At the PET-OMAD-S (machine-learned potential) level, Al4PSbAs2 [Pm] shows a V/N of 23.6 Å^3/atom. According to MACE-MPA-0 (machine-learned potential), the (100) surface of D023 HfAl3 [I4/mmm] (4.0 Å film) has a surface energy per unit area of 1.58 J m-2. At the PBEsol level, the (110) surface of NiCoB2 [Amm2] (5.2-Å-thick slab) shows a DOS within ~0.2 eV of E_F of 0.450 states/eV per atom. According to PBE+D3(BJ), a sheet of Zn2PBr [R3m] (1 layer) has a hole effective mass (harmonic mean over directions) of 0.178 m_0. According to HSE06@PBE, a 2D form of γ-GaSe [R3m] (4-layer stack) has a computed min. direct gap of 1.787 eV. Experiment gives GaSe (R3m) a band gap of 3.5 eV (film, doped, 1 layer, 77 K, Scanning tunnelling spectroscopy). According to revTPSS, a Mn_Cu center in Al6Cu2Ru [P-3m1] (1 out of 8) has a DOS within ~0.4 eV of E_F of 0.423 states/eV per atom, a spin polarization near the Fermi level of -1.22 %, a total spin moment per cell of 2.46 μ_B and a maximum site-projected spin moment of 2.305 μ_B. At the PBE level, a Ga_Ge center in Sn2GeSTe2 [P3m1] (1 out of 4) shows an energy of substitution of -0.14 eV. According to PBE+D3(BJ), CuAl2 [P-3m1] has a DOS within ~0.4 eV of E_F of 0.273 states/eV per atom. According to PBE+D3(BJ), a neutral Bi_Te center (3-fold site) in Bi2Sb2Se3Te3 [P-1] (30-atom simulation cell) has a computed energy separation between the highest filled and lowest empty states of 0.000 eV. At the PET-OMAD-S (machine-learned potential) level, Pb3GeSn2 [P3m1] shows a V/N of 35.9 Å^3/atom. At the r2SCAN level, InAl [P4/mmm] (remark: doubtful: it includes the strain energy of another functional's geometry) shows a ΔE_mix vs. Fm-3m Al and Fm-3m In of 202.6 meV atom⁻¹. According to PBEsol, Mg3CdTe4 [Pm] has a formation energy from the elements of -0.71 eV/atom. At the PBEsol level, In4AgCu3S8 [C2] shows a D_calc of 4.891 g/cm3, an average nearest-neighbor distance ⟨d_NN⟩ of 2.329 angstrom, an a of 7.826 angstrom, a lattice parameter b of 11.17 angstrom, a c-axis length of 7.881 angstrom and a ∠(a, c) of the conventional cell of 90.17 °. At the PBE level, Na substituting for Cd in CaCdF4 [P4/mmm] (1 in 4) shows an a of 3.898 angstrom, a c-axis length of 5.509 angstrom, a mean distance between the dopant and its 8 nearest neighbours of 2.474 angstrom and a relative change in mean atomic volume of 0.282 %. According to optB88-vdW, the (100) surface of BaSi [Cmcm] (7.4 Å film) (remark: doubtful: it includes the strain energy of another functional's geometry) has a surface energy per unit area of 1.08 J m-2. At the PBE level, the (110) surface of ZnCl2 [I-42d] (10.3-Å-thick slab) shows an electron affinity (EA) of 4.09 eV. According to PBEsol, the (100) surface of MoWNbSi6 [Fmm2] (6.8-Å-thick slab) has a surface energy per unit area of 2.40 J m-2. At the AM05 level, the (110) surface of cubic ZrN (6.4-Å-thick slab) (remark: doubtful: it includes the strain energy of another functional's geometry) shows a surface energy per unit area of 3.00 J m-2. According to HSE06, a 2D form of ScBiSeTe2 has an electron affinity (EA) of 4.41 eV. According to PBEsol, the (10-10) surface of AlAg [R-3m] (6.7-Å-thick slab) has a computed energy band gap of 0.00 eV. At the MACE-MPA-0+D3(BJ) (machine-learned potential) level, Rb2KNaS6 [Cm] shows a formation energy from the elements of -0.91 eV/atom. At the PBE+D4 level, the (100) surface of Ga2AlSb3 [I-4m2] (6.6 Å film) (remark: doubtful: it includes the strain energy of another functional's geometry) shows a surface energy per unit area of 0.72 J m-2. At the r2SCAN level, a neutral V_Mo center (site 1 of 2) in Mo2Ta2AsP3 [Cm] (24-atom simulation cell) shows an average nearest-neighbor outward relaxation at the defect site of -0.046 angstrom and a maximum host-atom displacement Δr_max of 0.114 angstrom. At the HSE06@PBE level, the (001) surface of ZnSeO4 [P2/c] (4.8-Å-thick slab) (remark: doubtful: the cells may differ in a second way, such as a distortion that only some of them made, so their differences needn't come from the stated change) shows an electron affinity (EA) of 4.77 eV. At the r2SCAN level, the (11-20) surface of Ga3AlAs4 [P3m1] (6.0 Å film) shows a surface energy per unit area of 0.72 J m-2. At the GLLB-SC level, BaNCSCl [P21/m] shows a computed energy band gap of 6.24 eV. According to LDA, a neutral Ni_i center in Ni3CoSi8 [Pm-3m] (24-atom simulation cell) has a DOS within ~0.4 eV of E_F of 0.241 states/eV per atom. According to PBEsol, ZnAl2O4 spinel [Fd-3m] has a D_calc of 4.586 g/cm3, an average nearest-neighbor distance ⟨d_NN⟩ of 1.923 angstrom, an a of 8.098 angstrom and an average distance d_avg from Zn to the 4 nearest atoms of 1.949 angstrom. In experiments on it, the density is 4.62 g/cm³ (gahnite, 298 K, specific gravity) and a = 8.086 Å (spinel, X-ray diffraction). According to MACE-MPA-0 (machine-learned potential), the (11-20) surface of MgHgSe2 [P3m1] (8.5 Å film) has a surface energy per unit area of 0.25 J m-2. According to PET-OMat-S (machine-learned potential), the (11-20) surface of Pb5S4Se [R-3m] (8.4-Å-thick slab) has a surface energy per unit area of 0.24 J m-2. At the PET-OMat-S (machine-learned potential) level, a neutral Nb-on-Ta antisite in TaNb2CN2 [P-6m2] (under +1.5% of biaxial strain in the (0001) plane (on the ordered crystal's own axes), 24-atom cell, from the pure elements) shows a formation energy E_f of 0.17 eV. According to r2SCAN+D3(BJ), a neutral Nb_W center in WNbS4 [P-6m2] (24-atom simulation cell) (remark: doubtful) has a DOS within ~0.4 eV of E_F of 0.458 states/eV per atom.